r²SCAN gives Cd1 Li2 Se4 Si1 (I4̄2m, no. 121) a heat of formation of -0.97 eV atom⁻¹.
HSE06 gives Ag1 In1 Pd1 Zn1 (F4̄3m, no. 216) a bulk modulus of 111 GPa.
r²SCAN predicts that Ca3AsBrCl2 (P4/mmm) has a cell volume per atom of 28.0 Å^3/atom.
r2SCAN+D3(BJ)+SOC predicts that Al2 As5 Ga3 (I4̄m2, no. 119) has a cell volume per atom of 22.5 Å^3/atom.
HISS predicts that Au2 Pt1 Rh5 Zn4 (I4/mmm, no. 139) has a density of states N(E) averaged over approximately EF ± 0.4 eV of 0.472 states/eV per atom and an excess enthalpy over a mechanical mixture of P4/mmm Pt₃AuZn₂ and P4/mmm Rh₃AuZn₂ of 3.814 meV per atom.
MACE-MPA-0 (machine-learned potential) predicts that Se4 V1 (P4/mcc, no. 124) has a bulk modulus of 33 GPa.
HSE06 gives Zr2CTe (P63/mmc) a cell volume per atom of 17.9 Å^3/atom.
PET-OMAD-S (machine-learned potential) predicts that Ga2 S1 Te2 (Imm2, no. 44) has a bulk modulus of 25 GPa.
PBEsol gives Ag1 Ge2 Ta1 (P4/nmm, no. 129) an electrical resistivity at 300 K of 50.3 micro-ohm cm.
HISS+SOC gives Li1 Lu1 Pd1 Sn1 (F4̄3m, no. 216) a cell volume per atom of 18.1 Å^3/atom.
HSE06 gives KSO4 (P-1) (remark: doubtful: it relaxed to a cell whose proportions differ from the given one's by over 8%) a cell volume per atom of 16.4 Å^3/atom. In the lab, KSO4 (P-1) shows a volume of 14.60 Å³/atom (diffraction).
SOGGA predicts that L12 Au3Ni (Pm-3m) (remark: doubtful) has a density of states N(E) averaged over approximately EF ± 0.2 eV of 0.674 states/eV per atom and an avg. Fermi velocity vF of 4.861 10⁵ m/s.
HSE06 gives O2 Sr1 (C2/c, no. 15) a calculated bandgap energy of 5.08 eV.
r²SCAN gives W2RhC (P63/mmc) a crystallographic density Dx of 15.42 g/cc, a mean nearest-neighbour (NN) spacing of 2.261 angstrom, a lattice parameter a of 3.019 angstrom, a cell length c of 13.17 angstrom and a mean distance between the tungsten site and the 3 closest atoms of 2.099 angstrom.
WC predicts that BeTe (F-43m) has a calculated bandgap energy of 1.90 eV. Measurements on BeTe (F-43m) find a band gap of 2.7 eV (zincblende).
HSE12 gives Pd5 Pt1 Ta4 (Cmmm, no. 65) a cell volume per atom of 15.8 Å^3/atom.
BLYP+D3 gives cubic Ca₂Sn (-1% strain applied along the [001] axis) a cell volume per atom of 34.3 Å^3/atom.
HSE06 gives Ge2 Hf1 Nb1 Sc2 (P4̄m2, no. 115) a density of states N(E) averaged over approximately EF ± 0.2 eV of 0.498 states/eV per atom, a Hill-averaged shear modulus GH of 61.58 GPa, a Young's modulus (Voigt–Reuss–Hill average) of 156.3 GPa, a second-order elastic constant C11 of 159.1 GPa, a second-order elastic constant C12 of 107.9 GPa and a second-order elastic constant C13 of 62.14 GPa.
r²SCAN gives Au2 F8 Li1 Na1 (C2/m, no. 12) a Γ-point frequency of the computational cell's topmost phonon branch of 604.6 cm^-1.
PET-OMat-S (machine-learned potential) gives CaLu2S3 (P-3m1) a heat of formation of -1.98 eV atom⁻¹.
r²SCAN predicts that Zr2N (P-3m1) has a heat of formation of -1.35 eV atom⁻¹.
r²SCAN predicts that Ba2 O1 P2 Sr2 (I4/mmm, no. 139) has a cell volume per atom of 28.5 Å^3/atom.
PBEsol predicts that Cs2AgI (R3m) has a static dielectric constant of 6.4.
r²SCAN predicts that Fe6 Ge1 Sn1 (P4/mmm, no. 123) (at the lattice parameters of Fe₆AlGe) has a magnetic moment per atom of 1.89 μB/atom.
LDA predicts that Ca1 Pb2 Sn1 Te4 (P4/mmm, no. 123) has a cell volume per atom of 31.5 Å^3/atom.
HSE06+D3 gives Cl2 Ga1 I1 (P1̄, no. 2) (pressure: 1 GPa) a lattice parameter a of 6.611 angstrom, a unit-cell parameter b of 6.607 angstrom, a cell length c of 7.206 angstrom, a crystallographic density Dx of 3.613 g/cc, a mean nearest-neighbour (NN) spacing of 2.250 angstrom and a shortest Ga–neighbor distance in the first coordination shell of 2.127 angstrom.
PBE0 gives K2SeCl4 (I4/mmm) (on the lattice of K2TeCl4) (remark: without LO-TO splitting) a highest Γ-point phonon frequency of 266 cm^-1.
HSE06 gives Al3 Cu1 Pt1 Ti1 (Pmm2, no. 25) a cell volume per atom of 16.9 Å^3/atom.
r²SCAN predicts that Ge6Se2Te3S (C2) (on the lattice of Sn6Se2Te3S) (remark: without LO-TO splitting) has a highest Γ-point phonon frequency of 277 cm^-1.
LDA predicts that As1 In3 P2 (C222, no. 21) has a calculated minimum direct energy gap of 0.222 eV.
HSE06 predicts that W2Co (Cmmm) has a density of states N(E) averaged over approximately EF ± 0.2 eV of 0.541 states/eV per atom.
MACE-MPA-0 (machine-learned potential) predicts that S3 Se1 Sn4 (P4/mmm, no. 123) has a heat of formation of -0.41 eV atom⁻¹.